First-principles data

RbAuC₂ [#123]
functional: PBEsol
remark: without LO-TO splitting
highest-frequency Γ mode without LO–TO splitting: 1983 cm^-1
measured: highest zone-centre phonon 1991 cm⁻¹ (powder, Raman)

Pb₇S₅SeTe [#160]
functional: MACE-MPA-0 (machine-learned potential)
remark: without LO-TO splitting
highest-frequency Γ mode without LO–TO splitting: 260 cm^-1

CdAlAsS [R3m], on the lattice of CdGaAsS
functional: LDA
remark: without LO-TO splitting
highest-frequency Γ mode without LO–TO splitting: 408 cm^-1

TiCu₃ [#221]
functional: HSE06
remark: doubtful; without LO-TO splitting
highest-frequency Γ mode without LO–TO splitting: 235 cm^-1

PbSc2RuO6 [R3], +1% biaxial strain in the (0001) plane
functional: SevenNet-l3i5 (machine-learned potential)
remark: without LO-TO splitting
highest-frequency Γ mode without LO–TO splitting: 570 cm^-1

α-Ge₃N₄, +3.6% biaxial strain parallel to (11-20)
functional: r2SCAN
remark: without LO-TO splitting
highest-frequency Γ mode without LO–TO splitting: 856 cm^-1
measured: unstrained Ge3N4 (Fd-3m): highest zone-centre phonon 854 cm⁻¹ (polycrystal, Raman)

CCl₂F₂ [#43]
functional: HSE06+D3(BJ)
remark: without LO-TO splitting
highest-frequency Γ mode without LO–TO splitting: 1177 cm^-1

Pb₂Zn₃S₂Te₃ [#160]
functional: PET-OMat-S (machine-learned potential)
remark: without LO-TO splitting
highest-frequency Γ mode without LO–TO splitting: 276 cm^-1

CaPtAsN [#129]
functional: PET-OMat-S (machine-learned potential)
remark: without LO-TO splitting
highest-frequency Γ mode without LO–TO splitting: 773 cm^-1

Pb₄Cd₂S₃Se₃ [#12], [010] axis strained uniaxially by +0.75%
functional: r2SCAN
remark: without LO-TO splitting
highest-frequency Γ mode without LO–TO splitting: 210 cm^-1

MgPt₂In [#123]
functional: PET-OMat-S (machine-learned potential)
remark: without LO-TO splitting
highest-frequency Γ mode without LO–TO splitting: 264 cm^-1

W2IrRh [P4/mmm]
functional: HSEsol
remark: without LO-TO splitting
highest-frequency Γ mode without LO–TO splitting: 210 cm^-1